CrO2Sn (P6_3/mmc), parallel spins by r2SCAN => total magnetic moment per atom 0.75 μ_B/atom
ordered Mg0.2Zn0.8O (Immm), ε_biax = -1% in the (001) plane by HSE06 => calculated minimum direct band gap 3.167 eV; vs experiment: Mg0.2Zn0.8O (alloy, Fm-3m): smallest direct gap = 4.73 eV (film, abstract says band gap)
Al2SeSn (I-42d) by WC => average electron effective mass 0.08 m0
C2Ge2Si3Ta (P-4m2) by PET-MAD-S 1.6 (machine-learned potential) => average volume per atom 14.5 Å^3/atom